Sc2SbTe in R-3m; HISS; mean density of states in a window of roughly ±0.2 eV centred on EF: 0.405 states/eV per atom; mean Fermi velocity ⟨vF⟩: 6.069 10⁵ m/s
FePt2 in Immm; HSE06 (remark: doubtful: it relaxed to a cell whose proportions differ from the given one's by over 8%); mean density of states in a window of roughly ±0.2 eV centred on EF: 0.297 states/eV per atom; near-EF spin polarization: -19.41 %; maximum local spin moment: 3.682 Bohr magnetons
ZrTiZn in P4/nmm; r2SCAN-L; mean density of states in a window of roughly ±0.2 eV centred on EF: 1.061 states/eV per atom
germanium(IV) selenide in C222, on the lattice of SiSe2; LDA; mean density of states in a window of roughly ±0.2 eV centred on EF: 0.229 states/eV per atom; mean Fermi velocity ⟨vF⟩: 2.910 10⁵ m/s
LiCu2BiS4 in I-42m, +1.5% biaxial strain in the (001) plane; LDA; mean density of states in a window of roughly ±0.2 eV centred on EF: 0.450 states/eV per atom
Co2FeAl in Fm-3m; optB88-vdW; mean density of states in a window of roughly ±0.2 eV centred on EF: 0.289 states/eV per atom; mean Fermi velocity ⟨vF⟩: 5.893 10⁵ m/s; near-EF spin polarization: 48.10 %; maximum local spin moment: 2.693 Bohr magnetons; vs observed: CoFe0.5Al0.5 (Pm-3m): ordered moment = 2.68 μB (film, 10 nm, for Fe, 300 K, XMCD sum rules)
Cu3Ir4Ga2 in P-3m1; r²SCAN; mean density of states in a window of roughly ±0.2 eV centred on EF: 0.707 states/eV per atom
YTi2Rh3 in P4/mmm, on the lattice of YHf2Rh3; MS-B86bl (remark: doubtful); mean density of states in a window of roughly ±0.2 eV centred on EF: 0.743 states/eV per atom
HfVSi in P4/nmm; PBEsol+SOC; mean density of states in a window of roughly ±0.2 eV centred on EF: 0.454 states/eV per atom
BaCaAu2Ag2 in P-3m1, at 8 GPa; LDA; mean density of states in a window of roughly ±0.2 eV centred on EF: 0.309 states/eV per atom
TiMn2Ga in Fm-3m, +1.2% biaxial strain in the (001) plane; r²SCAN (remark: doubtful); mean density of states in a window of roughly ±0.2 eV centred on EF: 0.709 states/eV per atom; mean Fermi velocity ⟨vF⟩: 4.143 10⁵ m/s; near-EF spin polarization: -28.30 %; maximum local spin moment: 3.305 Bohr magnetons; E_strain: 1.637 meV/atom; mean in-plane stress σ∥ (positive = tensile): 1.495 GPa
Nb2BAs in P63/mmc; HSE06; mean density of states in a window of roughly ±0.2 eV centred on EF: 0.251 states/eV per atom; Hill-averaged shear modulus GH: 136.9 GPa; E_VRH: 337.5 GPa; elastic constant C11: 332.8 GPa; elastic constant C12: 129.5 GPa; elastic constant C13: 147.1 GPa
ZrTi2S2Se4 in P3m1; optB86b-vdW; mean density of states in a window of roughly ±0.2 eV centred on EF: 0.223 states/eV per atom
Ca2RuIrGaSi in Pmm2, +6.75% shear strain between [010] and [100]; r²SCAN; mean density of states in a window of roughly ±0.2 eV centred on EF: 0.275 states/eV per atom; E_strain: 22.54 meV/atom; stress in shear: 5.182 GPa
Cd2Al in P-62m; PBEsol (remark: doubtful); mean density of states in a window of roughly ±0.2 eV centred on EF: 0.360 states/eV per atom
InGa2AuAs4 in Pmm2; AM05; mean density of states in a window of roughly ±0.2 eV centred on EF: 0.327 states/eV per atom